Calculated properties

We ran MACE-MPA-0 (machine-learned potential) on ThNp3O4Se4 (I4mm) and found that its bulk modulus is 95 GPa.

When Sr3LaPd4As4 (C2/m, monoclinic) is calculated with SevenNet-0 (machine-learned potential), the bulk modulus is 68 GPa.

When Mg2HgZnS4 (I-42m, tetragonal) is calculated with DFT (PBEsol), the bulk modulus is 63 GPa.

When LuPO4 (P4/nbm) is calculated with DFT (r2SCAN), the bulk modulus is 176 GPa. Measurements on LuPO4 (I41/amd) find a bulk modulus of 169.3 GPa (Hill average of elastic constants measured by Brillouin scattering).

When LiLuS2 (I4_1/amd, tetragonal) is calculated with DFT (PBEsol), the bulk modulus is 63 GPa.

We ran DFT (PBEsol) on Mg2ZnS2Se (Cmc2_1, orthorhombic) and found that its bulk modulus is 60 GPa.

We ran N12 on InAl2GaAs2Sb2 (Cm, monoclinic) and found that its bulk modulus is 56 GPa.

We ran DFT (PBEsol) on Ba2Ag2Sn (C2/c, monoclinic) and found that its bulk modulus is 40 GPa.

When KSrBi (P4/nmm, tetragonal) is calculated with DFT (r2SCAN), the bulk modulus is 15 GPa.

We ran PET-OMat-S (machine-learned potential) on Ti2Pt2Co3Cu (Pm) and found that its bulk modulus is 176 GPa.

We ran PET-OMat-S (machine-learned potential) on AgSbSe3 (C2/m, monoclinic) and found that its bulk modulus is 30 GPa.

We ran DFT-LDA on CdZnTe2 (P3m1, trigonal) and found that its bulk modulus is 50 GPa.

We ran DFT (PBEsol) on ZrCo6Si6 (P6/mmm, hexagonal) and found that its bulk modulus is 221 GPa.

We ran MACE-MPA-0 (machine-learned potential) on AuCu2Zn (Pmm2) and found that its bulk modulus is 121 GPa.

When Cs2MgSi (Cmcm, orthorhombic) is calculated with DFT (r2SCAN), the bulk modulus is 13 GPa.

We ran MACE-MPA-0 (machine-learned potential) on Sc3CoGa3Sn2 (P-62m, hexagonal) and found that its bulk modulus is 76 GPa.